Simulation summary

| Formula | Space group | Case | Functional | Remark | Highest Γ-point phonon frequency [cm^-1] | observed |
|---|---|---|---|---|---|---|
| Ga4Te3Se | P3m1 | applied [0001]–[11-20] shear of +1.5% | HSE06+D3 | without LO-TO splitting | 294 | - |
| 3R-NbSe2 | R3m | -1% biaxial strain in the (0001) plane | rVV10 | without LO-TO splitting | 270 | - |
| In3Al2PSb4 | R3m | biaxially strained by +1% in the (0001) plane | PET-OMat-S (machine-learned potential) | without LO-TO splitting | 401 | - |
| Ga3GeCN3 | Pm | at p = 3 GPa | r2SCAN | without LO-TO splitting | 767 | - |
| wolframite-type NiMoO4 | P2/c | biaxially strained by -2% in the (010) plane | PBEsol | not the ground state; without LO-TO splitting | 804 | unstrained NiMoO4 (P2/c): highest zone-centre phonon 852 cm⁻¹ (polycrystal, 295 K, Raman spectroscopy) |
| TiMnRhGe | F-43m | - | MACE-MPA-0 (machine-learned potential) | without LO-TO splitting | 241 | - |
| Pb4SSe2Te | P2/m | -0.8% biaxial strain in the (001) plane | PET-OMat-S (machine-learned potential) | without LO-TO splitting | 158 | - |
| CuGeSiP3 | Cm | - | PET-OMAD-S (machine-learned potential) | without LO-TO splitting | 488 | - |
| MgCdGe2As4 | I-4 | - | PBE0 | without LO-TO splitting | 295 | - |
| Pt2IBr3 | P1 | -3% biaxial strain in the (001) plane, other dimensions held | PBEsol | without LO-TO splitting | 244 | - |
| Ca2AuCu | P4/mmm | - | rev-vdW-DF2 | without LO-TO splitting | 200 | - |
| MgAl2O4 spinel | Fd-3m | biaxially strained by -1.6% in the (111) plane | r2SCAN | without LO-TO splitting | 797 | unstrained MgAl2O4 (cubic spinel, Fd-3m): highest zone-centre phonon 782 cm⁻¹ (single crystal, Raman spectroscopy) |